DFT results

We ran r2SCAN on Cu₃CTe (Amm2) and found that its calculated band-gap energy is 0.00 eV.
In the lab, PbS0.5Se0.5 (alloy, Fm-3m) at ambient pressure shows a band gap of 0.33 eV (300 K). We ran HSEsol on Pb2SSe (P4/mmm) (at 3 GPa) and found that its calculated band-gap energy is 0.48 eV.
When ordered Si₀.₃₁₂₅Ge₀.₆₈₇₅ (P3m1) is calculated with HSE06, the calculated band-gap energy is 0.80 eV.
When TiCo₆Ge₃Si₃ (P3m1) (-3% biaxial strain in (0001), no Poisson relaxation) is calculated with PBE, the calculated band-gap energy is 0.00 eV.
When WMoO6 (Fm-3m) is calculated with PW91 (remark: doubtful: the gap is so narrow that the bands may be crossed or inverted), the calculated band-gap energy is 0.08 eV.
Experiment gives TlCl (Pm-3m) a band gap of 3.2 eV (single crystal, luminescence excitation spectra). When TlCl (thallium chloride) (Cmcm) is calculated with HSE06@PBE, the calculated band-gap energy is 3.02 eV.
When ZnSnCSe (I2₁2₁2₁) is calculated with r2SCAN+D3(BJ), the calculated band-gap energy is 0.23 eV.
In experiments on WS2 (P63/mmc), the band gap is 1.4 eV (bulk, indirect). We ran GW (G0W0 from PBE) on 2H-WS2 (P63/mmc) and found that its calculated band-gap energy is 1.49 eV.